Calculated properties

At the r2SCAN level, NaCaAs (space group P4/nmm, no. 129) shows an enthalpy of formation of -1.02 eV/atom. According to r2SCAN, AlB2-type LuSi2 has an enthalpy of formation of -0.43 eV/atom. According to r2SCAN, BAsO3 (space group Cc, no. 9) has an enthalpy of formation of -1.85 eV/atom. At the r2SCAN+D4 level, Ge2As2SeCl4 (space group Imm2, no. 44) shows an enthalpy of formation of -0.64 eV/atom. At the r2SCAN level, Mg2TiB6 (space group P6/mmm, no. 191) shows an enthalpy of formation of -0.47 eV/atom. According to r2SCAN+rVV10, NaMgBi (space group P4/nmm) has an enthalpy of formation of -0.52 eV/atom. At the r2SCAN+rVV10 level, Y2Se2S (space group Cmcm, no. 63) shows an enthalpy of formation of -2.27 eV/atom. At the r2SCAN+rVV10 level, NaRaBaO (space group Cmm2, no. 35) shows an enthalpy of formation of -1.37 eV/atom. According to r2SCAN, Be3As2 (space group Pmma, no. 51) has an enthalpy of formation of -0.10 eV/atom. At the r2SCAN level, BiVO4 (space group Pmn21, no. 31) shows an enthalpy of formation of -2.05 eV/atom. At the PBEsol level, SnSb2 (space group P-3m1, no. 164) shows an enthalpy of formation of 0.01 eV/atom. At the r2SCAN level, ScRh3Ge2 (space group P6/mmm, no. 191) shows an enthalpy of formation of -0.69 eV/atom. According to HSE06, BiZnO3 (space group R3, no. 146) has an enthalpy of formation of -1.09 eV/atom. According to PBEsol, Nb2BAs (space group P63/mmc, no. 194) has an enthalpy of formation of -0.76 eV/atom. At the r2SCAN level, ZrPtSn (space group F-43m, no. 216) shows an enthalpy of formation of -1.15 eV/atom. At the r2SCAN level, Y2HfN3 (space group Immm, no. 71) shows an enthalpy of formation of -1.96 eV/atom. At the r2SCAN level, LiFe3NiP12 (space group R-3, no. 148) shows an enthalpy of formation of -0.41 eV/atom. According to PBEsol, SrAu (space group Pnma, no. 62) has an enthalpy of formation of -0.73 eV/atom. According to r2SCAN+rVV10, SbTeI (space group C2/m, no. 12) has an enthalpy of formation of -0.26 eV/atom. As measured, SbTeI (C2/m) has a formation enthalpy of -55.9 kJ/mol, or -0.193 eV per atom (at 298 K, by electromotive force measurements). At the PBEsol level, Zr3C (space group P63/mmc) shows an enthalpy of formation of -0.47 eV/atom. According to r2SCAN+rVV10, Cs2CrSnBr6 (space group P4/mmm, no. 123) has an enthalpy of formation of -1.39 eV/atom. According to r2SCAN+rVV10, malayaite (CaSnSiO5) has an enthalpy of formation of -2.81 eV/atom. According to r2SCAN+rVV10, B2TeO6 (space group P-3) has an enthalpy of formation of -1.85 eV/atom. According to r2SCAN, Li6Zr4S11 (space group P-1) has an enthalpy of formation of -1.70 eV/atom. At the PBE level, ScZnSi (space group P63/mmc, no. 194) shows an enthalpy of formation of -0.53 eV/atom. At the HSE06 level, PbHfO3 (space group R3c, no. 161) shows an enthalpy of formation of -2.57 eV/atom. At the r2SCAN+rVV10 level, Ba2PdTiO5 (space group P4/mmm, no. 123) shows an enthalpy of formation of -2.78 eV/atom. According to r2SCAN, SrBr2 (space group Pmn21, no. 31) has an enthalpy of formation of -2.41 eV/atom. As measured, SrBr2 (P4/n) has a formation enthalpy of -171 kcal/mol (298 K). At the r2SCAN+D4 level, Ho4O5Cl2 (space group R-3m, no. 166) shows an enthalpy of formation of -3.72 eV/atom. According to r2SCAN, Pa3Ru3Ga8 (space group Immm) has an enthalpy of formation of -0.52 eV/atom. According to HSE06+D3, Ca2BrF2 (space group P4/nmm, no. 129) has an enthalpy of formation of -3.17 eV/atom. At the r2SCAN level, ZrTiNi2P2 (space group P21/m) shows an enthalpy of formation of -1.15 eV/atom.